Calculated properties

At the r²SCAN+rVV10 level, a (001)-oriented ullmannite-type PdSbSe surface (9.5 Å thick film) shows a density of states within about 0.2 eV of the Fermi energy of 0.405 states/eV per atom.
At the BLYP level, a (001)-oriented face-centered cubic Pd surface (3.9 Å thick film) shows an E<sub>vac</sub> − E<sub>F</sub> of 4.92 eV. Measurements on Pd (Fm-3m) find a work function of 4.97 eV (after 1000 h outgassing at 900 K, photoelectric).
At the DFT-HSE06 level, MgCdSTe [R3m] shows a theoretical lowest direct bandgap of 1.583 eV.
According to PBE+D3(BJ), a (11-20)-oriented MgZnO<sub>2</sub> surface [R3m] (6.5 Å thick film) has an IP of 5.29 eV.
At the DFT-PBE level, a (001)-oriented slab of CoSi (thickness ≈ 9 Å, Ru substituted for the outermost Co) shows a density of states within about 0.2 eV of the Fermi energy of 0.505 states/eV per atom.
At the SevenNet-l3i5 (machine-learned potential) level, Ru<sub>2</sub>ZnGe [P4/mmm] (remark: without LO-TO splitting) shows a highest Γ-point phonon frequency of 224 cm⁻¹.
According to DFT-PBEsol, a (10-10)-oriented wurtzite AlP surface [P6<sub>3</sub>mc] (10.0 Å thick film) has an IP of 5.72 eV.
According to PET-OMat-S (machine-learned potential), B3N2P [P3m1] (remark: without LO-TO splitting) has a highest Γ-point phonon frequency of 1031 cm⁻¹.
According to DFT-r2SCAN, a neutral interstitial H atom (H<sub>i</sub>) in MgPb<sub>2</sub>SSe<sub>2</sub> [P-3m1] (24-atom supercell, referenced to the pure elements) (remark: doubtful) has an E<sub>form</sub> of 1.90 eV.
At the SevenNet-0 (machine-learned potential) level, monoclinic In<sub>2</sub>Ge<sub>2</sub>O<sub>7</sub> shows an atomic volume of 13.5 Å³ per atom. Measurements on In2Ge2O7 (C2/m) find a volume of 12.73 Å³/atom (300 K, diffraction).
At the PET-OMAD-S (machine-learned potential) level, a neutral S vacancy in TaMoS2Se2 [P-6m2] (24-atom cell, from the pure elements) (remark: doubtful: it includes the strain energy of another functional's geometry) shows an E<sub>form</sub> of 3.22 eV.
According to DFT-PBEsol, a neutral Te vacancy (site 4 of 4) in BiSbSeTe2 [P1] (30-atom cell) has an average displacement of first-nearest-neighbor atoms away from the defect site of -0.127 Å and a largest displacement of a host atom of 0.669 Å.
According to DFT-PBE, SnCd<sub>2</sub>F<sub>6</sub> [I4/mmm] has an atomic volume of 14.6 Å³ per atom.
According to DFT-HSE06, a (010)-oriented AgBiO<sub>2</sub> surface [C2/m] (7.1 Å thick film) has a theoretical lowest direct bandgap of 2.815 eV.
At the DFT-r2SCAN level, substitutional C on the B site (C<sub>B</sub>) (site 2 of 3) in omega-WB<sub>2</sub> (1 in every 32 substituted) shows a density of states within about 0.4 eV of the Fermi energy of 0.287 states/eV per atom.
According to AM05, SnSiC2 [P-4m2] has a theoretical bandgap energy of 1.09 eV.
According to DFT-PBEsol, substitutional Si on the Sb site (Si<sub>Sb</sub>) in Ba<sub>2</sub>AgSb [Fm-3m] (1 in every 8 substituted) (remark: doubtful) has a substitutional energy of 1.84 eV.
According to PET-MAD-S 1.6 (machine-learned potential), neutral Tl on the Rb site (Tl<sub>Rb</sub>) in RbTlTe [Pnma] (24-atom supercell, referenced to the pure elements) has an E<sub>form</sub> of 1.53 eV.
According to DFT (LDA), a free-standing 2D crystal of Sb<sub>2</sub>S<sub>3</sub> [C2/m] (2-layer slab) has an electron affinity χ of 5.06 eV.
At the DFT-HSE06 level, Sc<sub>4</sub>PdPt<sub>3</sub>Sb<sub>4</sub> [P-43m] shows a theoretical bandgap energy of 0.76 eV.
According to RPBE, a (100)-oriented CuMgS<sub>2</sub> surface [C2/m] (13.3 Å thick film) has a density of states within about 0.2 eV of the Fermi energy of 0.453 states/eV per atom.
According to DFT-PBE, a (0001)-oriented hcp Ni surface (8.2 Å thick film) has a surface energy σ of 1.83 J/m^2. Experiment gives Ni (Fm-3m) a mean surface energy of 1.9 J/m² (solid-vapour, near melting point).
At the DFT-PBE level, rock-salt NaF shows an orientationally averaged electronic relative permittivity ε<sub>r</sub>,∞ of 1.863, a long-wavelength refractive index n<sub>∞</sub> averaged over polarisation directions of 1.365 and a linear birefringence (e-ray index minus o-ray index) of 0.000. In the lab, it shows an electronic permittivity of 1.7 (square of refractive index) and a refractive index of 1.326 (single crystal, average index).
At the DFT-PBE level, substitutional Bi on the Sn site (Bi<sub>Sn</sub>) in SnSi<sub>2</sub> [I-4m2] (1 in every 10 substituted) (remark: doubtful: it includes the strain energy of another functional's geometry) shows a substitutional energy of 1.11 eV.
At the DFT-HSE06 level, substitutional vanadium on the Ge site (site 2 of 3) in Ge<sub>3</sub>Si<sub>3</sub>N<sub>8</sub> [Cc] (1 in every 6 substituted) shows a theoretical HOMO-LUMO gap of 2.354 eV and a maximum atom-resolved spin moment of 0.967 μB.
According to DFT-r2SCAN, a (100)-oriented tetragonal rutile VO<sub>2</sub> surface (11.4 Å thick film) (remark: doubtful) has a density of states within about 0.2 eV of the Fermi energy of 0.649 states/eV per atom.
According to DFT-PBEsol, a (100)-oriented tetragonal SrTiO<sub>3</sub> surface [I4/mcm] (5.5 Å thick film) has an IP of 5.58 eV. Experiment gives SrTiO3 (cubic perovskite, Pm-3m) an ionisation energy of 7.5 eV ((001) face, photoelectron spectroscopy).
According to MACE-MPA-0 (machine-learned potential), substitutional Na on the Ba site (Na<sub>Ba</sub>) in Ba<sub>2</sub>MgB<sub>6</sub>O<sub>12</sub> [R-3] (1 in every 4 substituted) has a substitutional energy of 4.14 eV.
At the SevenNet-l3i5+D3(BJ) (machine-learned potential) level, In<sub>6</sub>Te<sub>5</sub>S [Cm] shows a B<sub>0</sub> of 25 GPa.
At the SevenNet-0 (machine-learned potential) level, WTiC<sub>2</sub> [P-6m2] shows a heat of formation of -0.33 eV/atom.
According to PW91, the (010) surface of CoFe [P21/m] (16.0 Å film) has a density of states within about 0.2 eV of the Fermi energy of 0.983 states/eV per atom, a spin polarisation of the electronic states near the Fermi level of -70.52 % and a maximum atom-resolved spin moment of 2.740 μB.
At the DFT-PBEsol level, HfNbN<sub>2</sub> [P4/mmm] shows an atomic volume of 10.9 Å³ per atom.